Compound & Space group & Case & lab value & Functional & Remark & Result \\
\hline
Ge4SO7 & R3 & - & - & r2SCAN meta-GGA & - & V/N 10.0 Å3/atom \\
ZrSn2S2Se4 & Cm & - & - & DFT-LDA & doubtful: the gap is so narrow that the bands may be inverted & effective mass of electrons 0.95 m₀ \\
HfTaGe & P4/nmm & - & - & GGA-PBEsol & - & ΔHf -0.61 eV per atom \\
NbAu2 & Fd-3m & - & - & MN15-L & - & D(E) averaged from about 0.2 eV below to about 0.2 eV above EF 1.523 states/eV per atom \\
Pb2ScNbO6 & C2/m & - & - & r2SCAN meta-GGA & - & effective mass of electrons 0.80 m₀ \\
La2FeIr4Si3 & P-4m2 & - & - & mBEEF & not the ground state & D(E) averaged from about 0.2 eV below to about 0.2 eV above EF 0.515 states/eV per atom; spin polarization ratio near the Fermi energy -15.71 %; highest spin moment of any atom 2.718 Bohr magnetons \\
CaNbS3 & Pm-3m & - & - & HISS & - & theoretical bandgap energy 0.00 eV \\
Pd5Ag & C2/m & under biaxial strain of -2% in the (001) plane & - & r2SCAN+D3(BJ)-ATM & - & theoretical bandgap energy 0.00 eV \\
Au2Nb2SeS5 & Cm & - & - & r2SCAN meta-GGA & - & mean distance d_avg of the 2 nearest atoms from the Au site 2.369 Å \\
SrRh4P3 & P4/mmm & - & - & r2SCAN meta-GGA & - & D(E) averaged from about 0.2 eV below to about 0.2 eV above EF 0.325 states/eV per atom \\
FeTe & Cmcm & on the lattice of VTe & unstrained FeTe (P4/nmm): ordered moment 2.3 μB (for Fe, approximate) & GGA-PBEsol & - & D(E) averaged from about 0.4 eV below to about 0.4 eV above EF 1.528 states/eV per atom; highest spin moment of any atom 2.457 Bohr magnetons \\
C12H4I4O2S4 & P-1 & at 3 GPa & C12H4I4O2S4 (P-1) at ambient pressure: volume 17.76 Å³/atom (300 K, diffraction) & r2SCAN+D3(BJ)-ATM & - & V/N 14.8 Å3/atom \\
In2GaPAs2 & Pm & - & - & PET-OMAD-S (machine-learned potential) & - & bulk elastic modulus 60 GPa \\
R-Nb2O5 & C2/m & +2% biaxial strain in the (010) plane & unstrained Nb2O5 (phase not stated): band gap 3.4 eV (approximate) & revPBE0 & - & theoretical bandgap energy 4.80 eV \\
CaFeBi2O6 & R3 & - & - & r2SCAN meta-GGA & - & R at 589 nm 21.56 %; refractive index at 589 nm 2.654; optical extinction coefficient at a wavelength of 589 nm 0.428; refractive index at 193 nm 1.881; optical extinction coefficient at a wavelength of 193 nm 1.959 \\
Sr3Ca3As4P2 & P-62m & - & - & HSE06 hybrid DFT & - & theoretical minimum direct energy gap 1.687 eV \\